Simulation summary

Formula & Space group & System & Method & Volume [Å³ per atom] & expt. \\
\hline
orthorhombic LuTaO4 & Cmmm & - & GGA-PBE & 12.8 & LuTaO4 (P2/c): volume 11.92 Å³/atom (diffraction) \\
Al2BP3 & C2221 & C2 order & GGA-PBEsol & 17.0 & - \\
D022 Mn3Ga & I4/mmm & - & GGA-PBEsol & 12.1 & - \\
tetragonal Ba2TiSnO6 & P4/mmm & - & DFT-LDA & 13.1 & - \\
orthorhombic Sn8S2Se3Te3 & Pmm2 & - & GGA-PBE & 29.8 & - \\
orthorhombic HfTiSi4 & F222 & ε_[001] = +2%, uniaxial & GGA-PBE & 15.5 & - \\
hcp Hf & - & (10-10) biaxial strain, ε = +1.5% & r2SCAN meta-GGA & 22.6 & unstrained Hf (P63/mmc): volume 22.38 Å³/atom (diffraction) \\
PtZnGa2 & P-3m1 & - & optB88-vdW & 18.1 & - \\
rhombohedral Li2NbTaSe6 & R-3 & - & PET-OMAD-S (machine-learned potential) & 20.8 & - \\
alpha-ThSi2-type CaSi2 & - & - & r2SCAN meta-GGA & 20.5 & CaSi2 (P-3m1): volume 22.25 Å³/atom (diffraction) \\
monoclinic As3Ga2AlN6 & Cm & - & GGA-PBEsol & 13.4 & - \\
rhombohedral In2S3 & R-3c & (0001) biaxial strain, ε = +1.6% & BLYP & 25.3 & unstrained In2S3 (R-3c): volume 21.83 Å³/atom (diffraction) \\
rhombohedral Ge2SSe & R-3m & - & GGA-PBEsol & 20.2 & - \\
rhombohedral NbMo & R-3m & - & GGA-PBE & 17.3 & - \\
Li2NiIn & F-43m & -2.4% biaxial strain in the (111) plane & GGA-PBEsol & 13.8 & - \\
monoclinic TaMo3S7Te & Cm & (100) biaxial strain, ε = -1.5% & vdW-DF-cx & 18.5 & - \\
orthorhombic InB2Sb3 & Imm2 & - & r2SCAN meta-GGA & 22.9 & - \\
orthorhombic TiCoNi2Al2 & Amm2 & - & PET-OMat-S (machine-learned potential) & 12.6 & - \\
half-Heusler YAuSn & - & - & GGA-PBE & 25.5 & YAuSn (P63mc): volume 22.87 Å³/atom (diffraction) \\
orthorhombic SnGeTe2 & Pmn2_1 & (010) biaxial strain, ε = -1.5% & rVV10 & 31.3 & - \\
BC8 Sn & - & - & PET-OMat-S (machine-learned potential) & 32.9 & Sn (I41/amd): volume 27.05 Å³/atom (diffraction) \\
tetragonal FeRuCo3Ni3 & P-4m2 & ε_[100] = +1%, uniaxial & MACE-MPA-0 (machine-learned potential) & 11.5 & - \\
scheelite LaNbO4 & - & (001) biaxial strain, ε = +1.5% & PET-MAD-S 1.6+D3(BJ) (machine-learned potential) & 14.2 & unstrained LaNbO4 (C2/c): volume 13.85 Å³/atom (diffraction) \\
B2 TiCu & Pm-3m & - & GGA-PBEsol & 14.1 & TiCu (P4/mmm): volume 14.08 Å³/atom (diffraction) \\